First-principles data

[PBE+U] triclinic NaCrAsO4 (P-1): lattice constant a = 4.874 Å, lattice constant b = 5.389 Å, lattice constant c = 9.152 Å
[PBE0@PBE] tetragonal SiO2 (I41/amd): computed smallest direct gap = 9.699 eV [experimental value: SiO2 (P42/mnm): optical gap = 8.75 eV (single crystal, 290 K, optical absorption threshold)]
[DFT (PBEsol)] GeSi5N8 (F-43m): formation energy = -1.03 eV/atom
[DFT (PBE)] orthorhombic Sn2ZrTiO6 (Pmm2), uniaxial [001] strain of +3%, laterally clamped (remark: doubtful): hole mass (harmonic mean over directions) = 0.600 m_e
[PBE+D3(BJ)] monoclinic Bi4AsTe4Cl (C2/m), biaxially strained by -1% in the (100) plane: longest distance from As to its first shell of neighbours = 3.014 Å, strain normal to the (100) plane = 1.162 %
[AM05] CdGeP2 (R3m): density of states within about 0.2 eV of the Fermi level = 0.249 states/eV per atom, mean Fermi velocity = 3.661 10⁵ m/s
[DFT (PBEsol)] orthorhombic W4Mo3 (Fmmm), biaxially strained by -0.5% in the (001) plane: density of states within about 0.2 eV of the Fermi level = 0.537 states/eV per atom, energy relative to the unstrained cell = 1.436 meV/atom, mean in-plane stress, positive in tension = -2.698 GPa
[HSE06@PBE] Na2LiClBr2 (P3m1), -3% biaxial strain in the (0001) plane, other dimensions held: computed band gap = 5.50 eV
[PET-OMat-S (machine-learned potential)] monoclinic Ta4Co6RuCu (Cm) (remark: without LO-TO splitting): highest zone-center phonon = 355 cm-1
[DFT (PBEsol)] B1 LiCl, biaxially strained by +2% in the (110) plane: density = 2.110 g/cm³, mean distance to the nearest neighbour = 2.543 Å, shortest distance from Li to its first shell of neighbours = 2.543 Å, longest distance from Li to its first shell of neighbours = 2.581 Å, strain normal to the (110) plane = -1.028 % [experimental value: unstrained LiCl (Fm-3m): density = 2.068 g/cm³ (single crystal, 295 K)]
[mBJ] tetragonal Ba2PbSn3O9 (P4/mmm), at a pressure of 10 GPa: hole mass (harmonic mean over directions) = 2.019 m_e
[DFT (PBE)] La2YLuO6 (P3m1), -2% biaxial strain in the (0001) plane (remark: doubtful): hole mass (harmonic mean over directions) = 1.693 m_e
[DFT (PBEsol)] NbRu3Al2 (Cmmm): volume = 14.0 Å³/atom
[DFT (PBEsol)] monoclinic Ga2AlN3 (Cm), under biaxial strain of +1.5% in the (001) plane, other dimensions fixed: mean distance to the nearest neighbour = 1.934 Å, shortest distance from Ga to its first shell of neighbours = 1.947 Å, longest distance from Ga to its first shell of neighbours = 1.988 Å
[DFT (PBEsol)] trigonal ordered GaP0.5As0.5 (P3m1), ordered P3m1 structure with 33% unlike-atom pairs: volume = 21.3 Å³/atom
[DFT (PBEsol)] rhombohedral Al2RuFeO6 (R3) (remark: doubtful): magnetic moment = 0.33 μB/atom
[LAK] tetragonal WVCN (I-4m2): magnetic moment = 0.26 μB/atom
[DFT (PBEsol)] monoclinic CdAl2Se2Te2 (C2), biaxially strained by -3% in the (001) plane: hole mass (harmonic mean over directions) = 0.287 m_e, energy relative to the unstrained cell = 11.98 meV/atom, mean in-plane stress, positive in tension = -2.233 GPa
[DFT (PBEsol)] beta-MnO2, under uniaxial strain of +2% in the [001] direction (remark: doubtful): energy relative to the unstrained cell = 3.786 meV/atom
[PET-OMat-S (machine-learned potential)] tetragonal SrHfO3, under biaxial strain of +4.5% in the (001) plane, other dimensions fixed: energy relative to the unstrained cell = 54.25 meV/atom, mean in-plane stress, positive in tension = 12.61 GPa
[DFT (r2SCAN)] hexagonal Co2Ti2SiGe (P-6m2): magnetic moment = 0.86 μB/atom
[DFT (PBEsol)] perovskite YVO3 (Pnma), initial structure: Pnma: formation energy = -3.06 eV/atom
[DFT (PBEsol)] tetragonal InAu2Sb2 (I4/mmm): computed band gap = 0.00 eV
[DFT (PBE)] tetragonal CoNi2Si6 (I4/mmm), biaxially strained by +0.5% in the (110) plane: volume = 13.2 Å³/atom